According to LDA, ordered Mg0.25Zn0.75O (Amm2) has a calculated band gap of 1.31 eV. In the lab, Mg0.25Zn0.75O (alloy, wurtzite, P63mc) shows a band gap of 3.8 eV (film, 300 K, optical absorption).
At the PBEsol level, Fe4CoMnO8 (F-43m) (remark: doubtful) shows a density of states within about 0.4 eV of the Fermi level of 0.784 states/eV per atom, a spin polarisation near the Fermi level of -79.26 % and an energy of mixing from CoFe2O4 and MnFe2O4 in the Fd-3m structure of 3.447 meV/atom.